Calculated properties

When Mg3AsP (Cmme) is calculated with DFT-PBEsol, the volume per atom is 22.4 Å³/atom.
We ran MACE-MPA-0 (machine-learned potential) on RbCuTiN2 (P-4m2, tetragonal) and found that its volume per atom is 17.1 Å³/atom.
When In2GaSb3 (P3m1, trigonal) is calculated with AM05, the volume per atom is 33.4 Å³/atom.
We ran PET-OMAD-S (machine-learned potential) on B2 ScRu and found that its volume per atom is 15.8 Å³/atom. Experiment gives it a volume of 16.43 Å³/atom (diffraction).
We ran DFT (LDA) on NaLiTaNbO6 (R3, rhombohedral) and found that its volume per atom is 10.9 Å³/atom.
When Hf2Si2PI (P4mm, tetragonal) is calculated with DFT-PBEsol, the volume per atom is 18.7 Å³/atom.
When BiSeI (Pnma) is calculated with DFT-PBEsol, the volume per atom is 31.9 Å³/atom. In the lab, BiSeI (Pnma) shows a volume of 32.34 Å³/atom (293 K, diffraction).
When Sc2MgO4 (Fd-3m, cubic) is calculated with MACE-MPA-0 (machine-learned potential), the volume per atom is 12.2 Å³/atom.
When CdHg3Se4 (P-43m, cubic) is calculated with WC, the volume per atom is 29.1 Å³/atom.
When Ta3Ge4Si2 (C2, monoclinic) is calculated with PET-OMat-S (machine-learned potential), the volume per atom is 15.9 Å³/atom.
We ran PET-OMAD-S (machine-learned potential) on C54-TiSi2 and found that its volume per atom is 13.8 Å³/atom. In the lab, it shows a volume of 14.14 Å³/atom (diffraction).
We ran PET-OMat-S (machine-learned potential) on FeTi2S2Se2 (C2/m, monoclinic) and found that its volume per atom is 17.3 Å³/atom.
We ran SevenNet-l3i5 (machine-learned potential) on Pt2Cu2Te3S (I4/mmm, tetragonal) and found that its volume per atom is 19.9 Å³/atom.
When BaSrZrTiO6 (F-43m, cubic) is calculated with DFT-r2SCAN, the volume per atom is 13.4 Å³/atom.
When WTeS (C2/m, monoclinic) is calculated with PET-MAD-S 1.6+D3(BJ) (machine-learned potential), the volume per atom is 21.9 Å³/atom.
When Sc2AlN3 (C2/m, monoclinic) is calculated with DFT (LDA), the volume per atom is 10.0 Å³/atom.
When Ba2WTeO8 (I-4, tetragonal) is calculated with DFT-PBE, the volume per atom is 17.6 Å³/atom.
When Al2BP3 (I-4m2, tetragonal) is calculated with PET-OMAD-S (machine-learned potential), the volume per atom is 17.2 Å³/atom.
When Ni2AsBi (P-6m2, hexagonal) is calculated with DFT-PBEsol, the volume per atom is 16.4 Å³/atom.
We ran DFT-PBE on Pt3Au (Pm-3m, cubic) and found that its volume per atom is 16.1 Å³/atom.
When L10 NiPt is calculated with EAM (force field), the volume per atom is 12.6 Å³/atom.
When In5GaSb6 (Cm, monoclinic) is calculated with SevenNet-l3i5+D3(BJ) (machine-learned potential), the volume per atom is 34.0 Å³/atom.
When Cd5SSe2Te2 (Cm, monoclinic) is calculated with DFT-PBE, the volume per atom is 31.4 Å³/atom.
We ran SCAN on SbAs (R3m, rhombohedral) and found that its volume per atom is 25.5 Å³/atom. In the lab, SbAs (R-3m) shows a volume of 25.35 Å³/atom (diffraction).